DFT results

low-temperature monoclinic BiPO4, temperature: 300 by Boltzmann equation in the hybrid HSE06 -> mean phonon thermal conductivity at 300 K from Boltzmann transport with the HSE06 hybrid functional 1.22 W/m-K, LTC in the most thermally resistive direction at 300 K from the phonon Boltzmann equation at the HSE06 level 1.02 W/m-K, highest-to-lowest directional ratio of lattice thermal conductivity κ_l at 300 K obtained by solving the BTE with HSE06 1.49, average phonon broadening relative to mode frequency at 300 K from the BTE with the HSE06 hybrid functional 5.56 %, proportion of lattice thermal conductivity due to interband phonon tunnelling at 300 K (Boltzmann transport, HSE06) 36.65 %
calcium titanium tin oxide CaTi2SnO6 (Pmn2_1, no. 31) by r2SCAN+rVV10 -> volume per atom 12 Å³ per atom
double perovskite Sr2YOsO6 by DFT (r2SCAN) -> largest local moment 1.37 μ_B, magnetization 0.00 T, energy of the lowest non-ferromagnetic order relative to the ferromagnetic state -48 meV per magnetic atom; vs measured: ordered moment 1.91 μB (powder, for Os, neutron diffraction)
MgSb4Te7 (P-3m1, no. 164) by HSE06+D3 -> theoretical energy band gap 0.3 eV
VNiP (Pnma) by r2SCAN, with independent particles -> film extinction coefficient at 193 nm 1.94, Re(ñ) of the film at 193 nm 2.07
copper hafnium telluride Cu4HfTe4 (I-42m, no. 121) by an optimally tuned hybrid (PBE-based) -> tuned percentage of short-range HF exchange 27.9 %, ⟨r²⟩ − ⟨r⟩² of the Wannier function used for tuning 3.43 Å²
quaternary Heusler TiFeCoAl(1 0 0) surface, spin-unpolarized by DFT (r2SCAN) (remark: may be polar) -> surface energy 3.4 J/m2
bismuth tin sulfide Bi2Sn2S5 (Pnma, no. 62) by rev-vdW-DF2 -> theoretical energy band gap 0.8 eV